Calculated properties

Task: estimate the HSE12s result for a neutral Bi vacancy defect in BaZn2Bi2 (I4/mmm, #139) (25 atoms per supercell).
Answer: DOS within ~0.4 eV of E_F 0.239 states/eV per atom

Task: estimate the HSE06+D3(BJ) result for a N-for-Se substitution (site 3 of 6) in NbWMoSe6 (Cm, #8) (1 in every 18 substituted).
Answer: DOS within ~0.4 eV of E_F 0.257 states/eV per atom

Task: estimate the r2SCAN+SOC result for an Ag-for-Zr substitution in ZrS (P4/nmm, #129) (1 in every 16 substituted).
Answer: DOS within ~0.4 eV of E_F 0.511 states/eV per atom

Task: estimate the MS1 result for Mg3Zr2 (R-3m).
Answer: DOS within ~0.4 eV of E_F 0.743 states/eV per atom

Q: What does r2SCAN give for a neutral Ta vacancy defect (site 2 of 2) in Hf3Ta2S3Se7 (P3m1, #156) (45 atoms per supercell)?
A: The DOS within ~0.4 eV of E_F is 0.229 states/eV per atom.

Task: estimate the HSE06 result for a neutral Ni-on-Zn antisite (next to 10 Zn) in YNiZn11 (P-1) (26-atom cell).
Answer: DOS within ~0.4 eV of E_F 0.337 states/eV per atom

Q: What does r2SCAN give for MgAg6Al (P4/mmm, #123)?
A: The DOS within ~0.4 eV of E_F is 0.269 states/eV per atom.

Task: estimate the GFN1-xTB (tight binding) result for Br substituting for Se (site 3 of 3) in Ti5Se8 (C2/m) (1 in 16) (remark: doubtful: it relaxed to a cell whose proportions differ from the given one's by over 8%).
Answer: DOS within ~0.4 eV of E_F 2.541 states/eV per atom

Task: estimate the r2SCAN result for ZrWMo2S8 (P-6m2, #187).
Answer: DOS within ~0.4 eV of E_F 0.137 states/eV per atom

Task: estimate the HSE06 result for MgY4Ga3 (P4/mmm, #123).
Answer: DOS within ~0.4 eV of E_F 0.425 states/eV per atom

Task: estimate the LDA result for LaNi6Ge4 (P-6m2, #187).
Answer: DOS within ~0.4 eV of E_F 0.603 states/eV per atom

Q: What does WC give for a Sr-for-Ca substitution in BaCaFe2O6 (P4/mmm, #123) (1 in every 4 substituted)?
A: The DOS within ~0.4 eV of E_F is 0.244 states/eV per atom, the electron spin polarization in an energy window around E_F is -29.71 %, the total spin magnetic moment of the cell is 28.13 μ_B and the highest spin moment of any atom is 2.854 μ_B.

Q: What does r2SCAN+SOC give for Co2FeAl (Fm-3m)?
A: The DOS within ~0.4 eV of E_F is 0.356 states/eV per atom, the highest spin moment of any atom is 2.904 μ_B and the maximum absolute site-resolved orbital moment m_orb is 0.039 μ_B.
Measurements on CoFe0.5Al0.5 (Pm-3m) find an ordered moment of 2.68 μB (film, 10 nm, for Fe, 300 K, XMCD sum rules).

Q: What does BEEF-vdW give for Zr3TaSe7Te (Cm, #8)?
A: The DOS within ~0.4 eV of E_F is 0.348 states/eV per atom.

Q: What does optB88-vdW give for a Sb-for-Ir substitution in IrGe4 (P3121, #152) (1 in every 6 substituted)?
A: The DOS within ~0.4 eV of E_F is 0.307 states/eV per atom.

Task: estimate the PBEsol result for a Na-for-Cs substitution in Cs2WClBr5 (I4mm, #107) (1 in every 8 substituted).
Answer: DOS within ~0.4 eV of E_F 0.803 states/eV per atom

Task: estimate the mBEEF result for a Pb-for-Ag substitution in Pt2AgB (P21/m, #11) (1 in every 8 substituted).
Answer: DOS within ~0.4 eV of E_F 0.276 states/eV per atom

Task: estimate the SOGGA result for V3AlC2 (P63/mmc, #194).
Answer: DOS within ~0.4 eV of E_F 0.487 states/eV per atom

Q: What does PBEsol give for V2Pt9Au (P4/mmm, #123)?
A: The DOS within ~0.4 eV of E_F is 0.996 states/eV per atom, the electron spin polarization in an energy window around E_F is 23.87 % and the highest spin moment of any atom is 0.526 μ_B.

Task: estimate the r2SCAN result for a neutral Si-on-Ni antisite defect (site 2 of 3) in La2Ni4AgSi3 (P-4m2, #115) (30 atoms per supercell).
Answer: DOS within ~0.4 eV of E_F 0.587 states/eV per atom

Task: estimate the r2SCAN+D3(BJ) result for N substituting for O (next to 2 Ir) in Ba3CaIr2O9 (P-3m1) (3.7% N).
Answer: DOS within ~0.4 eV of E_F 0.234 states/eV per atom, electron spin polarization in an energy window around E_F -67.76 %, total spin magnetic moment of the cell 9 μ_B and highest spin moment of any atom 0.967 μ_B

Task: estimate the PBEsol result for Ti2IrGe2 (P4/mnc, #128).
Answer: DOS within ~0.4 eV of E_F 0.650 states/eV per atom

Q: What does optPBE-vdW give for Te substituting for Cl in a sheet of RuTlOCl4 (1 in 16)?
A: The DOS within ~0.4 eV of E_F is 0.373 states/eV per atom.

Q: What does PBEsol give for Zn substituting for In (10-fold site) in Ag4In5 (C2/m) (1 in 15)?
A: The DOS within ~0.4 eV of E_F is 0.306 states/eV per atom.